First-principles data

AuTaO3 (R-3c) was studied in DFT (r2SCAN), where its formation enthalpy equals -1.88 eV/atom.
When LiNO3 (R-3c) is measured, the formation enthalpy is -1.001 eV/atom (298.15 K, National Bureau of Standards evaluation of thermochemical measurements). Within DFT (r2SCAN), LiNO3 (R32) is found to have a formation enthalpy of -1.01 eV/atom.
Within SevenNet-l3i5 (machine-learned potential), ZrTiCl4F2 (I4/mmm) is found to have a formation enthalpy of -2.18 eV/atom.
WTeCl4 (P-1) was studied in r2SCAN+D3(BJ), where its formation enthalpy equals -0.86 eV/atom.
Within DFT (r2SCAN), La2AuNi2 (Immm, #71) is found to have a formation enthalpy of -0.47 eV/atom.
Within DFT (r2SCAN), SiGe3C6 (Cm) is found to have a formation enthalpy of 0.87 eV/atom.
ZrNiAl (P6_3/mmc, #194) was studied in r2SCAN+rVV10, where its formation enthalpy equals -0.58 eV/atom.
Sn4GeSe5 (I4, #79) was studied in DFT-LDA, where its formation enthalpy equals -0.39 eV/atom.